Simulation summary

Task: estimate the DSH result for Li6PO5I [F-43m] (same cell size and shape as Li6PO5Br).
Answer: calculated direct band gap 8.857 eV

Task: estimate the HSEsol result for ZnHfN2 [I-42d] (+1.6% biaxial strain in the (001) plane).
Answer: calculated direct band gap 3.842 eV

Task: estimate the hybrid DFT (HSE06) result for Al2In2P3As [R3m].
Answer: calculated direct band gap 1.644 eV

Task: estimate the hybrid DFT (HSE06) result for hexagonal GaN ((10-10) plane strained biaxially by +1%).
Answer: calculated direct band gap 3.012 eV
When unstrained GaN (wurtzite, P63mc) is measured, the band gap is 3.4 eV (optical).

Q: What does evGW0@PBEsol give for HfTl2Br2I4 [C2/m]?
A: The calculated direct band gap is 3.671 eV.

Task: estimate the hybrid DFT (HSE06) result for ScZrTaO6 [P42nm].
Answer: calculated direct band gap 5.118 eV

Q: What does hybrid DFT (HSE06) give for the yttrium vanadium oxide YVO4 [Cmcm]?
A: The calculated direct band gap is 4.867 eV.
In the lab, YVO4 (I41/amd) shows a band gap of 3.8 eV.

Task: estimate the DD-RSH-CAM result for Na2TlPSe4 [I-42m].
Answer: calculated direct band gap 3.286 eV

Q: What does r2SCANh give for cinnabar CdTe?
A: The calculated direct band gap is 1.230 eV.
In experiments on CdTe (zinc blende, F-43m), the band gap is 1.5 eV.

Task: estimate the GAM result for the barium copper selenide BaCu2Se2 [P-3m1].
Answer: calculated direct band gap 0.633 eV
Experiment gives BaCu2Se2 (Pnma) a band gap of 1.63 eV (diffuse reflectance).

Task: estimate the rVV10 result for SbNS2F6 [C2/m] (under an applied pressure of 3 GPa).
Answer: calculated direct band gap 2.278 eV

Q: What does TPSSh give for InCuSTe [I212121]?
A: The calculated direct band gap is 0.539 eV.

Task: estimate the evGW0@PBEsol result for the magnesium oxide MgO [P63/m].
Answer: calculated direct band gap 5.946 eV
Experiment gives MgO (Fm-3m) a band gap of 7.8 eV (direct).

Q: What does r2SCANh give for SnCu2S2Te [Imm2] (under an applied pressure of 12 GPa)?
A: The calculated direct band gap is 1.239 eV.

Q: What does hybrid DFT (HSE06) give for PdAg2F6 [P-31m]?
A: The calculated direct band gap is 2.262 eV.

Q: What does hybrid DFT (HSE06) give for GaAl5As6 [P3m1]?
A: The calculated direct band gap is 2.192 eV.